Calculations on Sn2LaNbO6 [P4/mmm] with MACE-MPA-0 (machine-learned potential) yield a lowest optical phonon at the zone centre (negative if imaginary) of -368.2 cm⁻¹.
Calculations on Al<sub>2</sub>SrSi<sub>2</sub> [P-3m1, #164] (+2% uniaxial deformation along [0001]) with CHGNet 0.3.0 (machine-learned potential) yield a lowest optical phonon at the zone centre (negative if imaginary) of 67.65 cm⁻¹.
Calculations on NbHf<sub>2</sub>Mg [Pmm2, #25] with SevenNet-0 (machine-learned potential) yield a lowest optical phonon at the zone centre (negative if imaginary) of 32.06 cm⁻¹.
With DFT (PBEsol), we obtain for Na2MgSe2 [Ibam] a lowest optical phonon at the zone centre (negative if imaginary) of 10.59 cm⁻¹, a mean electronic relative permittivity of 4.421 and a long-wavelength refractive index (mean over directions) of 2.103.
Calculations on ZrHfSi<sub>2</sub>O<sub>8</sub> [I-4m2, #119] (pressure: 3 GPa) with DFT (PBEsol) yield a lowest optical phonon at the zone centre (negative if imaginary) of 120.8 cm⁻¹.
Experiment gives TaCu3S4 (P-43m) a refractive index of 2.45 (film, at 477 nm, optical interference fringes). With DFT (PBE), we obtain for TaCu<sub>3</sub>S<sub>4</sub> [P-43m, #215] (in the Cu<sub>3</sub>TaSe<sub>4</sub> lattice) a lowest optical phonon at the zone centre (negative if imaginary) of 73.40 cm⁻¹, a mean electronic relative permittivity of 5.485, a long-wavelength refractive index (mean over directions) of 2.342 and a birefringence (extraordinary less ordinary index) of 0.000.
With DFT (PBE), we obtain for HfGeO<sub>4</sub> [P-4m2, #115] (remark: doubtful) a lowest optical phonon at the zone centre (negative if imaginary) of 30.61 cm⁻¹, a mean electronic relative permittivity of 5.879 and a long-wavelength refractive index (mean over directions) of 2.425.
With PBE+D3(BJ), we obtain for beta-InSe [P63/mmc] (+1.6% biaxial strain in the (0001) plane) a lowest optical phonon at the zone centre (negative if imaginary) of 16.73 cm⁻¹.
Calculations on cinnabar HgTe (pressure: 4 GPa) with MACE-MPA-0 (machine-learned potential) yield a lowest optical phonon at the zone centre (negative if imaginary) of 27.21 cm⁻¹.
With DFT (PBEsol), we obtain for hcp Pd [P63/mmc] a lowest optical phonon at the zone centre (negative if imaginary) of 71.72 cm⁻¹.
With PET-MAD-S 1.6 (machine-learned potential), we obtain for MoMg<sub>2</sub>C<sub>2</sub>F [P-6m2, #187] a lowest optical phonon at the zone centre (negative if imaginary) of 18.24 cm⁻¹.
Calculations on Ag2Li3Cl4Br [R3m] with MACE-MPA-0 (machine-learned potential) yield a lowest optical phonon at the zone centre (negative if imaginary) of 13.64 cm⁻¹.
Calculations on α-Ga (-2.4% uniaxial deformation along [010]) with DFT (PBEsol) yield a lowest optical phonon at the zone centre (negative if imaginary) of 71.43 cm⁻¹.
Calculations on ZnMgSe<sub>2</sub> [P3m1, #156] (biaxially strained by +1.6% in the (0001) plane, cell otherwise fixed) with PBEsol+D3(BJ) yield a lowest optical phonon at the zone centre (negative if imaginary) of 54.43 cm⁻¹.
With MACE-MPA-0 (machine-learned potential), we obtain for CsNO [Amm2, #38] (remark: doubtful: it relaxed to a cell whose proportions differ from the given one's by over 8%) a lowest optical phonon at the zone centre (negative if imaginary) of 44.84 cm⁻¹.
With DFT (PBE), we obtain for VTaO<sub>4</sub> [Cmmm, #65] a lowest optical phonon at the zone centre (negative if imaginary) of 68.93 cm⁻¹.
Calculations on Zr4HfO10 [Immm] with SevenNet-l3i5 (machine-learned potential) yield a lowest optical phonon at the zone centre (negative if imaginary) of -155.2 cm⁻¹.
Calculations on VBiC<sub>2</sub> [P6<sub>3</sub>mc, #186] ((0001) plane strained biaxially by -2.4%) with SevenNet-0+D3(BJ) (machine-learned potential) (remark: doubtful: it relaxed to a cell whose proportions differ from the given one's by over 8%) yield a lowest optical phonon at the zone centre (negative if imaginary) of -29.25 cm⁻¹.
Calculations on Sc2InGaO6 [P-3m1] (+2% biaxial strain in the (0001) plane, other dimensions held) with DFT (PBEsol) yield a lowest optical phonon at the zone centre (negative if imaginary) of 39.08 cm⁻¹ and a mean electronic relative permittivity of 4.932.
With PBE+D3(BJ), we obtain for Mo<sub>2</sub>S<sub>3</sub>Se [P3m1, #156] a lowest optical phonon at the zone centre (negative if imaginary) of 23.86 cm⁻¹.
With PET-MAD-S 1.6 (machine-learned potential), we obtain for SeMoO<sub>6</sub> [Cmmm, #65] a lowest optical phonon at the zone centre (negative if imaginary) of -186.5 cm⁻¹.
Calculations on wurtzite ZnTe [P63mc] with Stillinger-Weber (force field) yield a lowest optical phonon at the zone centre (negative if imaginary) of 58.58 cm⁻¹.
With DFT (PBEsol), we obtain for AlPbS<sub>2</sub>F [P4/mmm, #123] (remark: doubtful) a lowest optical phonon at the zone centre (negative if imaginary) of 13.24 cm⁻¹.
Calculations on ZnPbSSe [P3m1, #156] (-3% uniaxial deformation along [0001]) with rev-vdW-DF2 yield a lowest optical phonon at the zone centre (negative if imaginary) of 14.26 cm⁻¹.